DFT results

crystal & symmetry & case & functional & result & experiment \\
\hline
hexagonal TaSSe & P63mc, #186 & - & PBE+D3(BJ) & elastic tensor component C33 66.10 GPa; elastic tensor component C44 8.60 GPa; νH 0.281 & - \\
Ge5SnN8 & I-4 & - & GGA-PBEsol & elastic tensor component C33 214.3 GPa; elastic tensor component C44 126.8 GPa; νH 0.286; hardness (Vickers, empirical estimate) 12.70 GPa; polycrystalline P-wave velocity 6.878 km s⁻¹; vt (polycrystal) 3.764 km s⁻¹ & - \\
moncheite (PtTe2) & - & - & optB88-vdW & elastic tensor component C33 39.79 GPa; elastic tensor component C44 23.43 GPa; νH 0.256; polycrystalline P-wave velocity 3.049 km s⁻¹; vt (polycrystal) 1.746 km s⁻¹; Debye temperature from elastic constants 192.5 K & - \\
trigonal Cd4S3Se & P3m1, #156 & - & GGA-PBEsol & elastic tensor component C33 91.49 GPa; elastic tensor component C44 14.27 GPa; νH 0.370; polycrystalline P-wave velocity 3.985 km s⁻¹; vt (polycrystal) 1.809 km s⁻¹; Debye temperature from elastic constants 206.2 K & - \\
trigonal Ga3P2As & P3m1, #156 & - & GGA-PBEsol & elastic tensor component C33 164.5 GPa; elastic tensor component C44 44.00 GPa; νH 0.242; hardness (Vickers, empirical estimate) 7.507 GPa; polycrystalline P-wave velocity 5.645 km s⁻¹; vt (polycrystal) 3.295 km s⁻¹ & - \\
wurtzite BP & P63mc, #186 & - & LDA & elastic tensor component C33 482.2 GPa; elastic tensor component C44 137.8 GPa; νH 0.138; hardness (Vickers, empirical estimate) 25.54 GPa; polycrystalline P-wave velocity 11.47 km s⁻¹; vt (polycrystal) 7.435 km s⁻¹ & BP (F-43m): Poisson's ratio = 0.19; BP (sphalerite, F-43m): microindentation hardness = 32 GPa (100 g load) \\
layered hexagonal ScN & - & from an initial WZ structure & GGA-PBE & elastic tensor component C33 345.1 GPa; elastic tensor component C44 130.2 GPa; relative energy E_rel (reference: P63/mmc structure) 0.23 meV atom⁻¹; νH 0.310; polycrystalline P-wave velocity 8.395 km s⁻¹; vt (polycrystal) 4.401 km s⁻¹ & - \\
tetragonal BAlN2 & P-4m2, #115 & - & GGA-PBEsol & elastic tensor component C33 517.2 GPa; elastic tensor component C44 209.1 GPa & - \\
tetragonal Ba2CaMoO6 & I4/m, #87 & - & GGA-PBE & elastic tensor component C33 210.1 GPa; elastic tensor component C44 12.22 GPa; νH 0.364 & - \\
tetragonal YPd2Si2 & I4/mmm, #139 & in the YNi2Si2 lattice & GGA-PBEsol & elastic tensor component C33 380.9 GPa; elastic tensor component C44 105.4 GPa; νH 0.357; polycrystalline P-wave velocity 6.655 km s⁻¹; vt (polycrystal) 3.136 km s⁻¹; Debye temperature from elastic constants 430.4 K & - \\
tetragonal Sr2ZrTiO6 & P4/mmm, #123 & - & GGA-PBE & elastic tensor component C33 313.6 GPa; elastic tensor component C44 85.79 GPa & - \\
hexagonal ReSSe & P-6m2, #187 & - & rev-vdW-DF2 & elastic tensor component C33 63.81 GPa; elastic tensor component C44 17.99 GPa & - \\
α-quartz GeO2 & P3221 & - & GGA-PBEsol & elastic tensor component C33 102.8 GPa; elastic tensor component C44 31.68 GPa; polycrystalline P-wave velocity 4.091 km s⁻¹; vt (polycrystal) 2.430 km s⁻¹; Debye temperature from elastic constants 335.4 K & C33 = 118.8 GPa (single crystal, Brillouin scattering), C44 = 37 GPa (single crystal, Brillouin scattering), longitudinal speed of sound = 4.1 km/s (α-quartz, polycrystal), transverse speed of sound = 2.55 km/s (α-quartz, polycrystal); GeO2 (amorphous): Debye temperature = 309 K (low-temperature limit) \\
rhombohedral NaYF4 & R-3m, #166 & in the NaInF4 lattice & LDA & elastic tensor component C33 107.8 GPa; elastic tensor component C44 40.06 GPa; νH 0.294; polycrystalline P-wave velocity 5.926 km s⁻¹; vt (polycrystal) 3.199 km s⁻¹; Debye temperature from elastic constants 464.5 K & - \\
hexagonal TaW2CN2 & P-6m2, #187 & - & GGA-PBEsol & elastic tensor component C33 882.5 GPa; elastic tensor component C44 228.9 GPa; Drude plasma energy ħω_p averaged over directions 4.753 eV; intraband plasma energy for polarisation parallel to the basal plane 4.759 eV; c-axis Drude plasma frequency 4.740 eV; direction-averaged resistivity scaling figure of merit (ρ0λ) 12.10 10⁻¹⁶ Ω m² & - \\
GaAlP2 & P3m1 & on the lattice of GaAlAs2 & GGA-PBEsol & elastic tensor component C33 126.2 GPa; elastic tensor component C44 37.72 GPa; νH 0.156; polycrystalline P-wave velocity 6.121 km s⁻¹; vt (polycrystal) 3.908 km s⁻¹; Debye temperature from elastic constants 451.1 K & - \\
trigonal YSc2N3 & P-3m1, #164 & - & GGA-PBEsol & elastic tensor component C33 400.9 GPa; elastic tensor component C44 147.7 GPa & - \\
trigonal Pb3S2Se & P-3m1, #164 & - & GGA-PBEsol & elastic tensor component C33 82.92 GPa; elastic tensor component C44 49.79 GPa; νH 0.266; polycrystalline P-wave velocity 3.550 km s⁻¹; vt (polycrystal) 2.004 km s⁻¹; Debye temperature from elastic constants 222.4 K & - \\
trigonal NbWSe2Te2 & P3m1, #156 & - & optB88-vdW & elastic tensor component C33 45.20 GPa; elastic tensor component C44 6.91 GPa; νH 0.279 & - \\
trigonal InGaN2 & P3m1, #156 & - & GGA-PBE & elastic tensor component C33 284.1 GPa; elastic tensor component C44 59.07 GPa; νH 0.286; hardness (Vickers, empirical estimate) 10.47 GPa; polycrystalline P-wave velocity 6.033 km s⁻¹; vt (polycrystal) 3.305 km s⁻¹ & - \\
tetragonal GeSiC2 & I-42d, #122 & - & GGA-PBE & elastic tensor component C33 348.7 GPa; elastic tensor component C44 211.2 GPa; νH 0.164; hardness (Vickers, empirical estimate) 25.09 GPa; polycrystalline P-wave velocity 9.504 km s⁻¹; vt (polycrystal) 6.027 km s⁻¹ & - \\
trigonal BaK2S2 & P-3m1, #164 & - & GGA-PBEsol & elastic tensor component C33 33.60 GPa; elastic tensor component C44 16.90 GPa; νH 0.288; polycrystalline P-wave velocity 3.974 km s⁻¹; vt (polycrystal) 2.167 km s⁻¹; Debye temperature from elastic constants 227.4 K & - \\
trigonal Cd3SeTe2 & P3m1, #156 & in the Hg3SeTe2 lattice & GGA-PBEsol & elastic tensor component C33 68.60 GPa; elastic tensor component C44 12.68 GPa; νH 0.341; polycrystalline P-wave velocity 3.255 km s⁻¹; vt (polycrystal) 1.600 km s⁻¹; Debye temperature from elastic constants 167.5 K & - \\
wurtzite ZnO & P63mc & - & PBE+D3(BJ) & elastic tensor component C33 222.1 GPa; elastic tensor component C44 33.47 GPa; νH 0.366; polycrystalline P-wave velocity 5.800 km s⁻¹; vt (polycrystal) 2.668 km s⁻¹; Debye temperature from elastic constants 388.7 K & C33 = 210.9 GPa (single crystal), C44 = 42.5 GPa (at room temperature, on a single crystal), Poisson's ratio = 0.353 (wurtzite, single crystal, 298 K, Hill average from single-crystal constants, ultrasonic pulse), longitudinal speed of sound = 6.4 km/s (300 K), transverse speed of sound = 2.95 km/s (zincite), Debye temperature = 414 K (calorimetric, T→0 limit from published cryogenic heat capacities) \\
h-BN & - & at 3 GPa & GFN1-xTB (tight binding) & elastic tensor component C33 44.67 GPa; elastic tensor component C44 3.46 GPa; νH 0.258 & BN (hexagonal layered, P63/mmc) at ambient pressure: C33 = 27.6 GPa (Brillouin scattering), C44 = 7.7 GPa (inelastic x-ray scattering); BN (hexagonal, P63/mmc) at ambient pressure: Poisson's ratio = 0.23 \\
tetragonal ScInN2 & P4/mmm, #123 & - & GGA-PBE & elastic tensor component C33 276.0 GPa; elastic tensor component C44 125.7 GPa & - \\
rhombohedral Cd2SeTe & R3m, #160 & - & r²SCAN & elastic tensor component C33 73.43 GPa; elastic tensor component C44 12.44 GPa; νH 0.354; polycrystalline P-wave velocity 3.388 km s⁻¹; vt (polycrystal) 1.611 km s⁻¹; Debye temperature from elastic constants 170.0 K & - \\
scheelite-type PbWO4 & I41/a & - & r²SCAN+rVV10 & elastic tensor component C33 104.0 GPa; elastic tensor component C44 27.18 GPa; νH 0.345; polycrystalline P-wave velocity 3.717 km s⁻¹; vt (polycrystal) 1.806 km s⁻¹; Debye temperature from elastic constants 246.2 K & - \\
ZrOS & P3m1 & - & rev-vdW-DF2 & elastic tensor component C33 35.15 GPa; elastic tensor component C44 12.23 GPa; directional harmonic mean hole mass ⟨1/mh*⟩⁻¹ 0.481 mₑ & - \\
trigonal ZrSSe & P3m1, #156 & - & rev-vdW-DF2 & elastic tensor component C33 39.70 GPa; elastic tensor component C44 11.48 GPa & - \\
SiGe & R-3m & - & LDA & elastic tensor component C33 172.0 GPa; elastic tensor component C44 49.52 GPa & - \\
Al2AsSb & P-4m2 & on the lattice of Ga2AsSb & GGA-PBE & elastic tensor component C33 85.60 GPa; elastic tensor component C44 41.50 GPa; νH 0.255; polycrystalline P-wave velocity 5.097 km s⁻¹; vt (polycrystal) 2.923 km s⁻¹; Debye temperature from elastic constants 322.9 K & - \\